Calculated properties

PBEsol+DMFT predicts that monoclinic FeRuSr2O6 (C2/m) (uniaxial strain ε = -0.5% along [100]) has a highest long-lived on-site d-electron moment in the paramagnetic (PM) phase of 4.596 Bohr magnetons and a largest instantaneous d-electron local moment of 4.635 Bohr magnetons.

optB88-vdW predicts that BaCu2O2 (I41/amd) (+2% uniaxial strain along [100]) has a calculated energy gap of 1.22 eV.

rVV10 predicts that orthorhombic CrTlO2Cl2 (Pmm2) (collinear AFM, moments changing sign from one (010) plane to the next) has an average volume per atom of 18.6 Å^3/atom.

HSE06 gives tetragonal NiSr2O3F (P4/nmm) an E_f of -2.47 eV/atom.

PBEsol gives monoclinic Hg2MgSe3 (Cc) a K_0 of 50 GPa.

r2SCAN+rVV10 gives tetragonal NiSr2O3I (P4/nmm) an average volume per atom of 17.7 Å^3/atom.

PBEsol predicts that MnAl (Pm-3m) (spins parallel) has an average volume per atom of 12.4 Å^3/atom.

r2SCAN+D3(BJ) gives trigonal GaAuP2Se6 (P-31c) an average volume per atom of 23.3 Å^3/atom.

EV93 gives hexagonal AgCuY2O4 (P-6m2) an electron effective mass m* of 0.86 m_0.

rev-vdW-DF2 predicts that trigonal Zr2Hf2S7Se (P3m1) (uniaxial strain ε = +1% along [0001]) has an average volume per atom of 22.7 Å^3/atom.

MACE-MPA-0 (machine-learned potential) predicts that tetragonal CoFeMn8Ti10 (I4/mmm) has an elastic stiffness constant C44 of 55.81 GPa, a Poisson's ratio (Hill) of 0.313, an isotropic aggregate V_P of 6.399 km/s, a transverse wave speed c_T in a polycrystalline solid of 3.341 km/s and a Debye temperature from elastic constants of 471.2 K.

LDA gives monoclinic Cu2B2S3Se (Pc) (uniaxial strain ε = +1.5% along [100]) a calculated energy gap of 1.71 eV.

r2SCAN+D3(BJ) gives trigonal Pt3V2S5Se5 (P3m1) a ρ_calc of 6.977 g/cm³, a ⟨d_NN⟩ of 2.445 Å, an a of 3.546 Å, a c-axis lattice parameter of 27.16 Å and a mean distance d_avg of the 6 nearest atoms from the V site of 2.469 Å.

PBEsol gives β-WB (Cmcm) a DOS within ~0.2 eV of E_F of 0.400 states/eV per atom and an average Fermi velocity of 6.576 10⁵ m/s.

BEEF-vdW predicts that orthorhombic Ni5Ti3 (Cmmm) has a DOS within ~0.2 eV of E_F of 1.037 states/eV per atom.

r2SCAN gives rhombohedral AgCo3Ru (R3m) an average volume per atom of 12.9 Å^3/atom.

r2SCAN gives hexagonal Mo3Ni2O8 (P6_3mc) (biaxial ε_∥ = -2%, (0001) plane) (remark: doubtful: this method may have relaxed the cell to another structure than the given one) a net magnetization of 0.31 Bohr magnetons per atom.

r2SCAN predicts that tetragonal AlMo2Co3 (P4/mmm) (with the lattice vectors of Ti3Mo2Al) has a net magnetization of 0.98 Bohr magnetons per atom.

rMS-RPBEl gives tetragonal PdHf2As4 (P-4m2) a DOS within ~0.2 eV of E_F of 0.336 states/eV per atom.

In experiments on unstrained InNbO4 (P2/c), the volume is 11.96 Å³/atom (diffraction). PBEsol gives InNbO4 (P2/c) (+0.5% uniaxial strain along [010]) an average volume per atom of 12.1 Å^3/atom.

SevenNet-0 (machine-learned potential) gives Ba2ZnSeO6 (Fm-3m) (+2.4% uniaxial strain along [001], other dimensions held) a strain-induced change in total energy of -0.147 meV/atom and a stress along the uniaxial loading direction (positive for tension) of 0.729 GPa.

r2SCAN gives monoclinic Sc2Cu2SiGeSe8 (C2) a directional harmonic mean hole mass ⟨1/m_h*⟩⁻¹ of 2.105 m_0.

vdW-DF-C09 gives rhombohedral GeSb6S10 (R-3m) a calculated energy gap of 0.43 eV.

r2SCAN+D3(BJ) gives monoclinic Al5InP5Sb (Cm) (remark: doubtful: it includes the strain energy of another functional's geometry) an E_f of -0.55 eV/atom.

When Ag (P63/mmc) is measured, the volume is 18.04 Å³/atom (diffraction). PET-OMat-S (machine-learned potential) predicts that 4H-Ag (P6_3/mmc) has an average volume per atom of 17.8 Å^3/atom.

MACE-MPA-0 (machine-learned potential) predicts that tetragonal Ga3AgFe2 (P4/mmm) (remark: doubtful: it relaxed to a cell whose proportions differ from the given one's by over 8%) has a Voigt–Reuss–Hill shear modulus of 23.84 GPa, a Young's modulus (Voigt–Reuss–Hill average) of 66.44 GPa, an elastic stiffness constant C11 of 114.9 GPa, an elastic stiffness constant C12 of 94.18 GPa, an elastic stiffness constant C13 of 98.76 GPa and an elastic stiffness constant C33 of 124.2 GPa.

PBEsol gives rhombohedral TaKO2 (R3m) a Debye temperature from elastic constants of 480.7 K.

vdW-DF-C09 gives CsK3S2 (P-4m2) a directional harmonic mean hole mass ⟨1/m_h*⟩⁻¹ of 1.984 m_0, a Voigt–Reuss–Hill shear modulus of 6.97 GPa, a Young's modulus (Voigt–Reuss–Hill average) of 18.83 GPa, an elastic stiffness constant C11 of 31.12 GPa and an elastic stiffness constant C12 of 19.14 GPa.

r2SCAN+D4 gives triclinic C18H4F4N4Se4 (P-1) a lowest zone-centre optic mode frequency (negative when imaginary) of 29.75 cm⁻¹, a ⟨ε_∞⟩ of 4.066 and an orientationally averaged refractive index in the long-wavelength limit of 2.017.

MACE-MPA-0 (machine-learned potential) gives Ag4Al3 (I4mm) an average volume per atom of 16.9 Å^3/atom.

TM gives orthorhombic Ir2La2MgLiSi4 (C222) a DOS within ~0.2 eV of E_F of 0.605 states/eV per atom.

WC predicts that hexagonal NiMnGe (P6_3/mmc) (90° magnetic spiral) (remark: doubtful) has an energy relative to the solution from a ferromagnetic initial guess of 22.95 meV per Mn atom.